Computed values

ordered W0.5Mo0.5S2 (P-3m1, no. 164) by GFN1-xTB (tight binding) (remark: doubtful: it relaxed to a cell whose proportions differ from the given one's by over 8%) -> C33 83.33 GPa, C44 9.66 GPa, polycrystalline Poisson's ratio ν (Hill average) 0.276
KAg2TaS4 (I-42m, no. 121) by PBE -> C33 27.96 GPa, C44 10.17 GPa, polycrystalline Poisson's ratio ν (Hill average) 0.401, speed of sound (longitudinal, polycrystalline) 3.053 km/s, transverse elastic wave velocity in the polycrystal 1.242 km/s, Debye characteristic temperature from elastic data 141.0 K
BaSrHfSnO6 (P42/mmc, no. 131) by PBEsol -> C33 319.0 GPa, C44 88.09 GPa
SnBiSbS4 (R3m) by LDA -> C33 59.40 GPa, C44 38.80 GPa, polycrystalline Poisson's ratio ν (Hill average) 0.237
ZnSiS3 (R3c, no. 161) by PBE -> C33 124.5 GPa, C44 16.57 GPa
Na3As-type Na3P by PBEsol -> C33 61.95 GPa, C44 11.23 GPa, polycrystalline Poisson's ratio ν (Hill average) 0.253, speed of sound (longitudinal, polycrystalline) 5.081 km/s, transverse elastic wave velocity in the polycrystal 2.921 km/s, Debye characteristic temperature from elastic data 339.2 K
ordered CuIn0.5Al0.5O2 (P-3m1, no. 164) by PBE -> C33 407.5 GPa, C44 25.45 GPa
K2OsMoO6 (P4/mmm, no. 123) by PBE -> C33 398.2 GPa, C44 92.70 GPa, polycrystalline Poisson's ratio ν (Hill average) 0.256, speed of sound (longitudinal, polycrystalline) 7.313 km/s, transverse elastic wave velocity in the polycrystal 4.190 km/s, Debye characteristic temperature from elastic data 602.7 K
BaAl4Si3 (P4/mmm, no. 123) by PBE -> C33 58.72 GPa, C44 11.83 GPa, polycrystalline Poisson's ratio ν (Hill average) 0.348, speed of sound (longitudinal, polycrystalline) 4.564 km/s, transverse elastic wave velocity in the polycrystal 2.202 km/s, Debye characteristic temperature from elastic data 264.4 K
LaGaSc2O6 (R3, no. 146), in the LaGaAl2O6 lattice by PBE -> C33 315.7 GPa, C44 84.57 GPa, polycrystalline Poisson's ratio ν (Hill average) 0.356, speed of sound (longitudinal, polycrystalline) 7.855 km/s, transverse elastic wave velocity in the polycrystal 3.718 km/s, Debye characteristic temperature from elastic data 564.7 K
LaYO3 (P3m1, no. 156) by PBE -> C33 141.1 GPa, C44 62.35 GPa, polycrystalline Poisson's ratio ν (Hill average) 0.383, speed of sound (longitudinal, polycrystalline) 5.183 km/s, transverse elastic wave velocity in the polycrystal 2.261 km/s, Debye characteristic temperature from elastic data 306.7 K
WGe2 (P6222) by r²SCAN -> C33 376.4 GPa, C44 105.3 GPa, polycrystalline Poisson's ratio ν (Hill average) 0.258, speed of sound (longitudinal, polycrystalline) 5.255 km/s, transverse elastic wave velocity in the polycrystal 3.003 km/s, Debye characteristic temperature from elastic data 402.2 K
In2AlAs3 (P3m1) by r²SCAN -> C33 124.3 GPa, C44 29.05 GPa, polycrystalline Poisson's ratio ν (Hill average) 0.276, empirically estimated Vickers hardness 5.015 GPa, speed of sound (longitudinal, polycrystalline) 4.623 km/s, transverse elastic wave velocity in the polycrystal 2.571 km/s
ordered CdS0.5Se0.5 (P3m1, no. 156), in the Hg2SSe lattice by r²SCAN -> C33 82.71 GPa, C44 14.32 GPa, polycrystalline Poisson's ratio ν (Hill average) 0.347, speed of sound (longitudinal, polycrystalline) 3.785 km/s, transverse elastic wave velocity in the polycrystal 1.833 km/s, Debye characteristic temperature from elastic data 202.2 K
rhombohedral MoS2 by PBE+D3(BJ) -> C33 58.12 GPa, C44 23.47 GPa, polycrystalline Poisson's ratio ν (Hill average) 0.205 [experiment: C33 = 48.32 GPa (3-layer polytype, Raman interlayer breathing modes), C44 = 16.9 GPa (3-layer polytype, Raman interlayer shear modes)]
InAl2P3 (P3m1), on the lattice of InAl2As3 by PBEsol -> C33 111.8 GPa, C44 34.31 GPa, polycrystalline Poisson's ratio ν (Hill average) 0.181, speed of sound (longitudinal, polycrystalline) 5.772 km/s, transverse elastic wave velocity in the polycrystal 3.601 km/s, Debye characteristic temperature from elastic data 406.2 K
Mg2ZrGeO6 (R3) by PBE -> C33 199.8 GPa, C44 65.15 GPa, polycrystalline Poisson's ratio ν (Hill average) 0.271, speed of sound (longitudinal, polycrystalline) 7.172 km/s, transverse elastic wave velocity in the polycrystal 4.023 km/s, Debye characteristic temperature from elastic data 596.9 K
ordered Ga0.5Al0.5As (P3m1, no. 156) by PBEsol -> C33 150.6 GPa, C44 32.26 GPa, polycrystalline Poisson's ratio ν (Hill average) 0.262, empirically estimated Vickers hardness 6.050 GPa, speed of sound (longitudinal, polycrystalline) 5.254 km/s, transverse elastic wave velocity in the polycrystal 2.985 km/s
LiBiCl6 (R-3, no. 148) by PBEsol -> C33 35.70 GPa, C44 9.06 GPa, polycrystalline Poisson's ratio ν (Hill average) 0.276, speed of sound (longitudinal, polycrystalline) 2.655 km/s, transverse elastic wave velocity in the polycrystal 1.477 km/s, Debye characteristic temperature from elastic data 168.5 K
HfMoN2 (P-3m1, no. 164) by PBEsol -> C33 739.9 GPa, C44 247.4 GPa, polycrystalline Poisson's ratio ν (Hill average) 0.231, speed of sound (longitudinal, polycrystalline) 7.079 km/s, transverse elastic wave velocity in the polycrystal 4.187 km/s, Debye characteristic temperature from elastic data 627.3 K
ordered Si0.5Ge0.5 (P-3m1, no. 164) by r²SCAN -> C33 194.8 GPa, C44 52.63 GPa, polycrystalline Poisson's ratio ν (Hill average) 0.204, empirically estimated Vickers hardness 9.445 GPa, speed of sound (longitudinal, polycrystalline) 6.570 km/s, transverse elastic wave velocity in the polycrystal 4.004 km/s
InGaAlP3 (P3m1, no. 156) by r²SCAN -> C33 163.6 GPa, C44 39.47 GPa, polycrystalline Poisson's ratio ν (Hill average) 0.266, empirically estimated Vickers hardness 6.826 GPa, speed of sound (longitudinal, polycrystalline) 6.113 km/s, transverse elastic wave velocity in the polycrystal 3.451 km/s
ordered Ge0.9Si0.1 (I-4m2, no. 119) by PBEsol -> C33 107.8 GPa, C44 54.23 GPa, polycrystalline Poisson's ratio ν (Hill average) 0.216, empirically estimated Vickers hardness 6.754 GPa, speed of sound (longitudinal, polycrystalline) 5.054 km/s, transverse elastic wave velocity in the polycrystal 3.041 km/s
ordered AlP0.5As0.5 (R3m, no. 160) by PBEsol -> C33 153.4 GPa, C44 37.42 GPa, polycrystalline Poisson's ratio ν (Hill average) 0.273, empirically estimated Vickers hardness 6.417 GPa, speed of sound (longitudinal, polycrystalline) 6.660 km/s, transverse elastic wave velocity in the polycrystal 3.724 km/s
ordered Sn0.1Ge0.1Si0.8C (R3m, no. 160) by PBEsol -> C33 506.2 GPa, C44 136.5 GPa, orientationally averaged effective hole mass (harmonic average) 0.615 m_e
Ga2AlSb3 (I-4m2, no. 119) by PBEsol -> C33 81.39 GPa, C44 38.33 GPa
ordered Sc0.5In0.5N (P4/mmm, no. 123) by r²SCAN -> C33 317.3 GPa, C44 140.7 GPa, polycrystalline Poisson's ratio ν (Hill average) 0.236, speed of sound (longitudinal, polycrystalline) 7.548 km/s, transverse elastic wave velocity in the polycrystal 4.435 km/s, Debye characteristic temperature from elastic data 637.2 K
ordered Ta0.8Nb0.2C (P-6m2, no. 187) by r²SCAN -> C33 773.9 GPa, C44 66.78 GPa, polycrystalline Poisson's ratio ν (Hill average) 0.307, speed of sound (longitudinal, polycrystalline) 6.142 km/s, transverse elastic wave velocity in the polycrystal 3.243 km/s, Debye characteristic temperature from elastic data 477.9 K
ordered ZnS0.5Te0.5 (P3m1, no. 156) by PBEsol -> C33 121.3 GPa, C44 22.04 GPa, polycrystalline Poisson's ratio ν (Hill average) 0.305, speed of sound (longitudinal, polycrystalline) 4.326 km/s, transverse elastic wave velocity in the polycrystal 2.292 km/s, Debye characteristic temperature from elastic data 266.8 K
ordered Si0.5Sn0.5 (P-6m2, no. 187) by LDA -> C33 152.4 GPa, C44 32.19 GPa, polycrystalline Poisson's ratio ν (Hill average) 0.235, empirically estimated Vickers hardness 6.423 GPa, speed of sound (longitudinal, polycrystalline) 5.096 km/s, transverse elastic wave velocity in the polycrystal 3.001 km/s
TaN (P63/mmc, no. 194) by PBE -> C33 635.1 GPa, C44 209.9 GPa, polycrystalline Poisson's ratio ν (Hill average) 0.237, speed of sound (longitudinal, polycrystalline) 6.436 km/s, transverse elastic wave velocity in the polycrystal 3.779 km/s, Debye characteristic temperature from elastic data 565.3 K
TiSiC2 (P63mc, no. 186) by PBEsol -> C33 365.8 GPa, C44 33.93 GPa, polycrystalline Poisson's ratio ν (Hill average) 0.331, speed of sound (longitudinal, polycrystalline) 8.903 km/s, transverse elastic wave velocity in the polycrystal 4.476 km/s, Debye characteristic temperature from elastic data 660.5 K